Calculated properties

r2SCAN run on NaGeTeO5 in C2/c finished: mean atomic volume = 13 Å^3/atom
r2SCAN run on AcPt2Pb in Pmma, orthorhombic finished: mean atomic volume = 25 Å^3/atom
r2SCAN run on La2ScNi2 in P4/mbm finished: mean atomic volume = 23 Å^3/atom
r2SCAN+U run on CaMg6MnO8 in P4/mmm finished: mean atomic volume = 10 Å^3/atom
r2SCAN run on TiCoPtGa in F-43m, cubic finished: mean atomic volume = 14 Å^3/atom
r2SCAN run on Sc4NiPd3 in P4/mmm, tetragonal finished: mean atomic volume = 17 Å^3/atom
r2SCAN run on Y3Fe2Ni4 in C2/m, monoclinic finished: mean atomic volume = 17 Å^3/atom
r2SCAN run on Ti2Ni2Au in P4/mbm, tetragonal finished: mean atomic volume = 14 Å^3/atom
r2SCAN run on Fe2Sb3As in Pm finished: mean atomic volume = 20 Å^3/atom
r2SCAN run on Cs2(AsF6)F2 in C2/m, monoclinic finished: mean atomic volume = 22 Å^3/atom
r2SCAN+U run on YPuO5 in C2/c, monoclinic finished: mean atomic volume = 15 Å^3/atom
r2SCAN run on Hf2GeSb in R3m, rhombohedral finished: mean atomic volume = 22 Å^3/atom
r2SCAN run on ZrTiPd2Sn2 in Pm, monoclinic finished: mean atomic volume = 21 Å^3/atom
r2SCAN run on CuZn13 in C2/m, monoclinic finished: mean atomic volume = 14 Å^3/atom
r2SCAN+rVV10 run on MgN2Cl2 in C2/m, monoclinic finished: mean atomic volume = 21 Å^3/atom
r2SCAN+U+rVV10 run on NaMgMnBr5 in C2/c, monoclinic finished: mean atomic volume = 29 Å^3/atom
r2SCAN run on K2Ta4O11 in R-3c finished: mean atomic volume = 12 Å^3/atom
r2SCAN+rVV10 run on La6RhTe2 in P-62m, hexagonal finished: mean atomic volume = 30 Å^3/atom
r2SCAN run on SrAgSi2 in Cmcm, orthorhombic finished: mean atomic volume = 21 Å^3/atom
r2SCAN+rVV10 run on C10H16MgO14 in P2/m, monoclinic finished: mean atomic volume = 9 Å^3/atom; vs experiment: volume = 9.13 Å³/atom (150 K, diffraction)
r2SCAN run on BaRhCu2 in R-3m, rhombohedral finished: mean atomic volume = 22 Å^3/atom
r2SCAN run on FrRb4F5 in C2/m, monoclinic finished: mean atomic volume = 24 Å^3/atom
r2SCAN run on Ca3NpHf2N6 in C2/m, monoclinic finished: mean atomic volume = 14 Å^3/atom
r2SCAN+rVV10 run on Cs2CuPuBr6 in C2/m, monoclinic finished: mean atomic volume = 34 Å^3/atom
r2SCAN run on BaIrSi2 in C2221, orthorhombic finished: mean atomic volume = 20 Å^3/atom
r2SCAN+rVV10 run on Rb4La3CeS8 in R-3m, rhombohedral finished: mean atomic volume = 30 Å^3/atom
r2SCAN run on MoMnGa in I4mm, tetragonal finished: mean atomic volume = 14 Å^3/atom
r2SCAN run on Sc8As3PTe4 in R-3m, rhombohedral finished: mean atomic volume = 23 Å^3/atom
r2SCAN run on V3Mo2Cr in Cmmm, orthorhombic finished: mean atomic volume = 14 Å^3/atom
r2SCAN run on Ca2Y3Sn4 in P21/c, monoclinic finished: mean atomic volume = 29 Å^3/atom
r2SCAN run on Y3Al2 in P4/mbm finished: mean atomic volume = 27 Å^3/atom
r2SCAN run on TaNi2Pd in I4/mmm, tetragonal finished: mean atomic volume = 13 Å^3/atom